DFT results

At the GGA-PBEsol level, Hg4CdSeTe4 (11-20) (No. 160) (6.8 Å slab) shows an ionization potential of 5.02 eV. According to HSE06@PBE, Ga2AlSb3 (11-20) (No. 156) (4.4 Å slab) has a theoretical band gap of 1.70 eV. In experiments on HfC (Fm-3m), a = 4.64 Å (powder, X-ray diffraction). According to GGA-PBEsol, B1 hafnium(IV) carbide has a lattice constant a of 4.618 Å. At the GGA-PBE level, SnSi5C2 (No. 8) shows a density of states within about 0.2 eV of the Fermi level of 0.088 states/eV per atom. According to DFT-LDA, carborundum (010) (No. 8) (7.2 Å slab) has a density of states within about 0.2 eV of the Fermi level of 0.228 states/eV per atom. At the optB88-vdW level, Hf2ZrCN2 (No. 164) shows a density of states within about 0.2 eV of the Fermi level of 0.275 states/eV per atom. At the r2SCAN meta-GGA level, GaAlO3 (R32) shows a formation energy of -2.72 eV per atom. At the r2SCAN meta-GGA level, Al4PAsSb2 (No. 8) shows a volume of 25.4 Å³ per atom.